DFT results

MnP-type PtSi(0 1 0) slab, film thickness 5.4 Å
functional: GGA-PBE
work function φ: 4.83 eV
lab value: PtSi (Pnma): work function 5.4 eV (approximate mid-value of reported values)

trigonal VTiZrN3(11-20) slab (space group P3m1), film thickness 6.1 Å
functional: GGA-PBEsol
work function φ: 3.18 eV

GaMn, (110)-oriented slab, around 9 Å thick, {100} surface in the parent cubic setting, substitutional Pt on the outermost Ga sites
functional: DFT-LDA
work function φ: 5.18 eV

monoclinic GaRu2P(1 0 0) slab (space group P21), film thickness 9.4 Å
functional: GGA-PBE
work function φ: 4.59 eV

Mo(1 1 0) slab, film thickness 11.1 Å
functional: r²SCAN
work function φ: 4.52 eV
lab value: work function 4.95 eV ((110) face)

AgAu (space group P4/mmm), (101) surface, 9.4 Å film
functional: r²SCAN
remark: doubtful: the k-mesh, or the interpolation on it, may be too coarse
work function φ: 4.84 eV

VO2, (100)-oriented slab, thickness ≈ 9 Å, Se substituted for the outermost O
functional: GGA-PBE
work function φ: 5.20 eV

orthorhombic Cu5Pt(0 1 0) slab (space group Cmmm), film thickness 5.4 Å
functional: GGA-PBEsol
remark: doubtful
work function φ: 4.70 eV